Sr2FeZnO6 [Fm-3m], at 9 GPa by SCAN → calculated band gap 0.0 eV
Ta2WVTe8 [P3m1], +1.6% biaxial strain in the (0001) plane, other dimensions held by r2SCAN+rVV10 (remark: doubtful: the cells may be in different spin or electronic states, so their differences needn't come from the stated change) → density of states within about 0.4 eV of the Fermi level 0.362 states/eV per atom, spin polarisation near the Fermi level 11.16 %, energy relative to the unstrained cell 0.333 meV/atom
CS₂ [P4₂/mnm], under an applied pressure of 0.5 GPa by HSE12s → calculated band gap 3.6 eV
Ba₂LuO₃F [P4/nmm] by SevenNet-l3i5 (machine-learned potential) (remark: without LO-TO splitting) → highest zone-center phonon frequency 559 cm-1
ordered Sn₂.₅Si₀.₅C₂ [Cm] by r2SCAN meta-GGA → density of states within about 0.2 eV of the Fermi level 0.301 states/eV per atom
VNi7 [Fm-3m] by MEAM (force field) → longitudinal speed of sound in a polycrystal 6.005 km/s, transverse speed of sound in a polycrystal 3.244 km/s, elastic Debye temperature 476.6 K
Ag3CuBr8 [R-3m] by PBEsol+D3(BJ) → density of states within about 0.4 eV of the Fermi level 0.930 states/eV per atom
Pt2NiAgAl6 [P3m1] by optPBE-vdW → volume 16 Å³/atom
In₂Sn₇ [P-31m], (0001) in-plane biaxial strain of +0.5% by DFT (PBEsol) (remark: doubtful) → energy relative to the unstrained cell 0.654 meV/atom
ZrMoGe₄ [F222] by DFT-LDA → calculated band gap 0.0 eV
TiMoReS₆ [P3m1] by rVV10 → volume 19 Å³/atom
Hf₂Ge [I4/mcm], (110) in-plane biaxial strain of +1.6% by HISS+SOC → calculated band gap 0.0 eV; vs experiment: unstrained Hf2Ge (I4/mcm): band gap = 0 eV (metallic, no gap)
Mg₂Cu₂PAs [P-6m2] by DFT (PBEsol) → density of states within about 0.2 eV of the Fermi level 0.112 states/eV per atom
ScPbIO₆ [P312], at the lattice parameters of GaPbIO₆ by HSE06 hybrid DFT → calculated band gap 3.6 eV
MgTiO₃ [P4mm] by DFT-LDA (remark: doubtful) → hole mass (harmonic mean over directions) 1.383 m_e
NaLiSn₄Cl₁₀ [I422], under an applied pressure of 4 GPa by DFT (PBEsol) → volume 22 Å³/atom